Calculated properties

compound; space group; system; theory; average volume per atom [Å³/atom]; expt.
Ga2Al3P5; R3m; at 4 GPa; LDA; 19.1; -
ZrMoSe₃Te; P3m1; -; r2SCAN+rVV10; 24.0; -
NaKTl2Br4; Cmmm; -; LAK; 35.7; -
NiSi; P4/nmm; -; OFR2; 11.4; NiSi (Pnma): volume 12.10 Å³/atom (diffraction)
Sc₂Te; P6₃/mmc; -; r2SCAN; 26.4; -
TaVN₂; Cmc2₁; -; HSEsol; 9.4; -
VSi₂; Fddd; -; HSE06; 12.4; VSi2 (P6422): volume 12.82 Å³/atom (diffraction)
SiGe; P-6m2; -; Tersoff (force field); 21.3; -
Ni₃PdIn₄; Im-3m; -; PBEsol; 15.6; -
PdF₄; Fdd2; under biaxial strain of +0.8% in the (001) plane; optB88-vdW; 12.6; unstrained PdF4 (Fdd2): volume 12.57 Å³/atom (diffraction)
AgInS2; P-4m2; -; r2SCAN; 24.6; AgInS2 (R-3m): volume 19.76 Å³/atom (diffraction)
Hf₃Te₅Se; R3; -; optB88-vdW; 30.9; -
AgAlO₂; I-42d; -; r2SCAN+D4; 12.5; AgAlO2 (P63/mmc): volume 11.09 Å³/atom (diffraction)
LaHf₂Zn₃In₆; C2/m; -; r2SCAN+D3(BJ)-ATM+SOC; 21.1; -
ZrNi₂Si₂; Fmmm; -; SCAN; 13.4; ZrNi2Si2 (I4/mmm): volume 13.61 Å³/atom (diffraction)
In₄PAsSb₂; I-4; -; LDA; 29.7; -